Calculated properties

At the DFT-PBEsol level, hcp nickel shows an average volume per atom of 10.4 Å^3/atom. As measured, Ni (Fm-3m) has a volume of 10.94 Å³/atom (diffraction).
At the DFT-PBE level, NiFe (No. 187) shows an average volume per atom of 11.3 Å^3/atom. Experiment gives NiFe (P4/mmm) a volume of 11.49 Å³/atom (diffraction).
According to DFT-PBE, TiPtSi (No. 216) has an average volume per atom of 17.1 Å^3/atom.
At the PET-OMat-S (machine-learned potential) level, VTaO4 (No. 22) shows an average volume per atom of 12.8 Å^3/atom.
At the r²SCAN+D3(BJ) level, antimonselite (antimony(III) selenide) shows an average volume per atom of 27.6 Å^3/atom. Experiment gives it a volume of 27.09 Å³/atom (diffraction).
At the SevenNet-l3i5 (machine-learned potential) level, Cr5Te3S5 (No. 8) shows an average volume per atom of 19.7 Å^3/atom.
At the PBE+D3(BJ) level, tetradymite Bi2Te2S shows an average volume per atom of 30.5 Å^3/atom. In the lab, it shows a volume of 32.29 Å³/atom (diffraction).
According to DFT-PBEsol, Mg3Cd5Hg2S2Se8 (No. 6) has an average volume per atom of 27.0 Å^3/atom.